Calculated properties

HSE06 gives a nanosheet of rhombohedral Sb2Te3 [R-3m] (3-layer slab) a theoretical band gap of 0.43 eV. As measured, bulk Sb2Te3 (R-3m) has a band gap of 0.28 eV. LDA predicts that TaNbO5 [Pmn21] has a mean atomic volume of 13.6 Å³ per atom. LDA gives a (100)-oriented orthorhombic ordered Ta0.25Nb0.75N surface [Imm2] (t_film = 7.3 Å) (remark: doubtful: it includes the strain energy of another functional's geometry) a surface energy γ of 3.43 J m-2. PET-OMat-S+D3(BJ) (machine-learned potential) predicts that a (11-20)-oriented trigonal Al2GaP2As surface [P3m1] (t_film = 3.9 Å) has a surface energy γ of 0.86 J m-2. LDA gives a neutral H interstitial in Si4CGe3 [Amm2] (32-atom cell) a N(E) within ~0.4 eV of E_F of 0.131 states/eV per atom. PBE gives the neutral point defect V_W in a sheet of NbWS3Se (periodic cell with 36 atoms) (remark: doubtful) a vacuum work function of 5.86 eV. r²SCAN predicts that the (11-20) surface of FeCo2 [P-6m2] (7.3 Å film) has a vacuum work function of 4.25 eV. PBEsol predicts that a nanosheet of TaS2 (tantalum sulfide) has a vacuum work function of 5.97 eV. PBEsol gives TiV2MoO8 [P-1] a formation energy per atom of -2.46 eV atom⁻¹. r²SCAN predicts that a nanosheet of alpha-PbO (3-layer slab) has an E_vac − E_CBM of 2.32 eV. PET-MAD-S 1.6 (machine-learned potential) predicts that a (001)-oriented rock-salt TiN surface [Fm-3m] (t_film = 8.4 Å) has a surface energy γ of 1.30 J m-2. r²SCAN gives the (100) surface of NbMo2 [Fmmm] (8.0 Å film) a theoretical band gap of 0.00 eV. PBE gives orthorhombic ordered TaAs0.5P0.5 [Imm2] a N(E) within ~0.4 eV of E_F of 0.192 states/eV per atom. MACE-MPA-0+D3(BJ) (machine-learned potential) predicts that rhombohedral Ga2ScInO6 (gallium scandium indium oxide) [R3] has a mean atomic volume of 11.1 Å³ per atom. PET-OMat-S+D3(BJ) (machine-learned potential) gives monoclinic ordered W0.5Mo0.5Te2 [Cm] a shear modulus (VRH average) of 33.83 GPa, a polycrystalline Young's modulus (Hill) of 82.82 GPa and a Poisson's ratio from the Hill-averaged bulk and shear moduli of 0.224. PET-MAD-S 1.6 (machine-learned potential) gives the neutral point defect Ti_Ta (site 2 of 2) in orthorhombic Ta3TiC4 (tantalum titanium carbide) [Cmmm] (32-atom supercell, elemental reference states) an E_f of -0.89 eV. PBE predicts that a (10-11) slab of hexagonal BaGe3 (barium germanide) [P6_3/mmc] (t_film = 7.7 Å) (remark: doubtful) has a N(E) within ~0.2 eV of E_F of 0.306 states/eV per atom. PBEsol predicts that C substituting for N (next to 1 Al and 5 Sc) in Sc3AlN4 [I4/mmm] (1 in 16) (remark: doubtful) has a total magnetization of the cell of 0.430 μ_B and a largest local magnetic moment (spin contribution) of 0.135 μ_B. rev-vdW-DF2 predicts that a (10-10) slab of trigonal ZrTi2N3 (zirconium titanium nitride) [P-3m1] (t_film = 10.7 Å) (remark: doubtful: it includes the strain energy of another functional's geometry) has a surface energy γ of 2.93 J m-2. HSE06@PBE gives orthorhombic HfGeO4 [Cmmm] a theoretical min. direct gap of 3.186 eV. r²SCAN predicts that orthorhombic Ti3CoPd2Ge3 (titanium cobalt palladium germanide) [Amm2] has a formation energy per atom of -0.65 eV atom⁻¹. r2SCAN+rVV10 predicts that MgSn2Ge3O6 [Pmm2] has a volumetric mass density of 5.204 g/cc, a mean nearest-neighbour distance of 2.038 Å, an a of 3.528 Å, a b-axis length of 11.50 Å, a c-axis length of 4.528 Å and an average bond length from Sn to its 4 closest atoms of 2.200 Å. PBEsol+D3 gives a (010)-oriented monoclinic ordered Mg0.25Cd0.5Zn0.25S surface [Cm] (t_film = 8.0 Å) a valence band maximum below the vacuum level of 6.32 eV. PBEsol gives orthorhombic ordered In0.25Al0.75 [Pmmm] (remark: doubtful: it includes the strain energy of another functional's geometry) a formation energy per atom of 0.11 eV atom⁻¹.